Calculated properties

When SnLiMg in No. 216 is calculated with DFT (PBE), the elastic constant C44 is 14.79 GPa, the Poisson's ratio (Hill average) is 0.327, the longitudinal speed of sound in a polycrystal is 3.695 km/s, the transverse speed of sound in a polycrystal is 1.875 km/s and the elastic Debye temperature is 222.9 K.

When an atomically thin sheet of SnHfSSe₃ (on the lattice of HfTiSSe3) is calculated with DFT-LDA (remark: doubtful), the work function is 5.78 eV.

We ran HSE06@PBE on Ba2ZrSnO6 in Fm-3m and found that its theoretical band gap is 6.06 eV. In the lab, BaZr0.5Sn0.5O3 (alloy, Pm-3m) shows a band gap of 4.2 eV (UV-vis diffuse reflectance at room temperature).

We ran DFT (PBE) on V₂Se₅ in No. 55 and found that its theoretical band gap is 0.00 eV.

We ran PW91 on an atomically thin sheet of SnO (stannous oxide) and found that its electron affinity is 3.03 eV.

We ran PET-OMat-S (machine-learned potential) on SrAsFeMnO₆ in No. 146 (remark: not the ground state) and found that its elastic constant C44 is 59.15 GPa.

We ran DFT (PBEsol) on NiPd₂PtSi₄ in No. 6 (+2% uniaxial strain along [010]) and found that its volume is 14.0 Å³ per atom.

When RuCaO₂Se in No. 123 (at 15 GPa) is calculated with LAK (remark: doubtful), the magnetic moment is 0.20 μB per atom.

When Hg₃Pb₃STe₅ in No. 47 is calculated with r2SCAN meta-GGA (remark: doubtful), the density of states within about 0.4 eV of the Fermi level is 0.296 states/eV per atom.

We ran SCAN on Mo₃W₄Ta in No. 65 (+2% uniaxial strain along [010]) and found that its theoretical band gap is 0.00 eV.

We ran PBE+U on W2CoZn2O8 in C2/c and found that its formation energy is -1.88 eV per atom.

We ran DFT (PBE) on Pb3Ti2SnO9 in P4mm (remark: doubtful: it includes the strain energy of another functional's geometry) and found that its formation energy is -1.96 eV per atom.